Calculated properties

* La4N2Se3 (space group Pnnm): PBE crystal density 5.763 g cm⁻³, average nearest-neighbor distance ⟨dNN⟩ 2.624 Å, a-axis lattice constant 7.196 Å, length of lattice vector b 15.93 Å, length of lattice vector c 4.125 Å, average first-shell bond length around the Se site 3.110 Å
* cubic NaTaO3 (space group Pm-3m), (001) biaxial strain, ε = +3%: LDA crystal density 6.577 g cm⁻³, average nearest-neighbor distance ⟨dNN⟩ 2.148 Å, minimum first-shell coordination distance d_min of Na 2.806 Å, maximum first-shell bond length around sodium 2.859 Å, perpendicular strain ε⊥ along the (001) normal -0.833 %; vs expt.: unstrained NaTaO3 (Pnma): density = 7.127 g/cm³ (single crystal)
* TaN (space group P6_3/mmc): PBEsol crystal density 15.24 g cm⁻³, average nearest-neighbor distance ⟨dNN⟩ 2.222 Å, a-axis lattice constant 2.891 Å, length of lattice vector c 5.868 Å, ⟨dNN⟩ (Ta site, 6-fold coordination) 2.222 Å; vs expt.: a = 3.048, c = 4.918 Å (diffraction); TaN (phase not stated): density = 13.7 g/cm³
* WMoMnB2 (space group Cmmm): PBEsol crystal density 11.40 g cm⁻³, average nearest-neighbor distance ⟨dNN⟩ 2.128 Å, a-axis lattice constant 8.114 Å, length of lattice vector b 8.129 Å, length of lattice vector c 3.148 Å, ⟨dNN⟩ (Mn site, 4-fold coordination) 2.310 Å
* In3AlP4 (space group P-43m), (001) biaxial strain, ε = -2.4%: r2SCAN crystal density 4.331 g cm⁻³, average nearest-neighbor distance ⟨dNN⟩ 2.434 Å, minimum first-shell coordination distance d_min of P 2.376 Å, maximum first-shell bond length around phosphorus 2.532 Å, perpendicular strain ε⊥ along the (001) normal 2.507 %
* Ru2CoNi (space group Pmm2): PBEsol crystal density 11.09 g cm⁻³, average nearest-neighbor distance ⟨dNN⟩ 2.515 Å, a-axis lattice constant 2.611 Å, length of lattice vector b 4.135 Å, length of lattice vector c 4.435 Å, ⟨dNN⟩ (Ni site, 12-fold coordination) 2.561 Å
* CrMoN2 (space group P4/mmm): PBEsol crystal density 7.869 g cm⁻³, average nearest-neighbor distance ⟨dNN⟩ 2.091 Å, a-axis lattice constant 2.980 Å, length of lattice vector c 4.181 Å, ⟨dNN⟩ (Cr site, 6-fold coordination) 2.102 Å
* V3WS8 (space group Imm2): PBE+D3(BJ) crystal density 4.921 g cm⁻³, average nearest-neighbor distance ⟨dNN⟩ 2.348 Å, a-axis lattice constant 3.140 Å, length of lattice vector b 23.41 Å, length of lattice vector c 5.446 Å, ⟨dNN⟩ (V site, 6-fold coordination) 2.344 Å
* ZrPt6Si6 (space group P6/mmm): r2SCAN crystal density 11.74 g cm⁻³, average nearest-neighbor distance ⟨dNN⟩ 2.496 Å, a-axis lattice constant 5.493 Å, length of lattice vector c 7.739 Å, ⟨dNN⟩ (Pt site, 10-fold coordination) 2.667 Å
* MnSn2 (space group Fddd): PBE (remark: not the ground state) crystal density 8.076 g cm⁻³, average nearest-neighbor distance ⟨dNN⟩ 2.786 Å, a-axis lattice constant 5.445 Å, length of lattice vector b 9.552 Å, length of lattice vector c 18.49 Å, ⟨dNN⟩ (Mn site, 10-fold coordination) 2.806 Å
* Nb7Co6 mu phase: PBEsol crystal density 9.289 g cm⁻³, average nearest-neighbor distance ⟨dNN⟩ 2.514 Å, a-axis lattice constant 4.914 Å, length of lattice vector c 25.75 Å, ⟨dNN⟩ (Co site, 12-fold coordination) 2.638 Å
* paraelectric LiNbO3 (space group R-3c): PBE crystal density 4.526 g cm⁻³, average nearest-neighbor distance ⟨dNN⟩ 1.989 Å, a-axis lattice constant 5.222 Å, length of lattice vector c 13.78 Å, min. NN distance for Nb 1.995 Å; vs expt.: a = 5.138, c = 13.499 Å (diffraction); LiNbO3 (trigonal, R3c): density = 4.64 g/cm³ (X-ray density)
* CaAl2ZrSe6 (space group I-42m): PBE crystal density 4.803 g cm⁻³, average nearest-neighbor distance ⟨dNN⟩ 2.611 Å, a-axis lattice constant 6.709 Å, length of lattice vector c 10.12 Å, ⟨dNN⟩ (Ca site, 12-fold coordination) 3.484 Å
* Zr2O3S (space group Pmm2): PBE crystal density 4.287 g cm⁻³, average nearest-neighbor distance ⟨dNN⟩ 2.102 Å, a-axis lattice constant 3.957 Å, length of lattice vector b 7.246 Å, length of lattice vector c 7.093 Å, ⟨dNN⟩ (S site, 4-fold coordination) 2.678 Å
* zinc-blende BAs: r2SCAN+rVV10 crystal density 5.232 g cm⁻³, average nearest-neighbor distance ⟨dNN⟩ 2.067 Å, a-axis lattice constant 4.775 Å, ⟨dNN⟩ (As site, 3-fold coordination) 2.067 Å; vs expt.: density = 5.22 g/cm³, a = 4.777 Å (cubic, 298 K)
* half-Heusler IrMnSb, uniaxial strain ε = -2.4% along [001]: PBEsol crystal density 11.24 g cm⁻³, average nearest-neighbor distance ⟨dNN⟩ 2.607 Å, minimum first-shell coordination distance d_min of Sb 2.607 Å, maximum first-shell bond length around antimony 2.607 Å, ⟨ε⊥⟩ 0.941 %